DFT results

Compound & Space group & System & Theory & V/N [Å³/atom] & experiment \\
\hline
tetragonal BST50 & I4mm & biaxially strained by -1% in the (100) plane & rigid-ion Morse (force field) & 12.3 & - \\
B1 cadmium selenide & - & - & DFT (PBEsol) & 22.3 & CdSe (P63mc): volume 28.05 Å³/atom (diffraction) \\
orthorhombic niobium tungsten oxide (NbWO$_{5}$) & Amm2 & biaxially strained by -2.4% in the (001) plane & DFT (PBEsol) & 13.1 & - \\
monoclinic titanium orthosilicate & P2 & biaxially strained by -1% in the (001) plane & rigid-ion Morse (force field) & 15.3 & - \\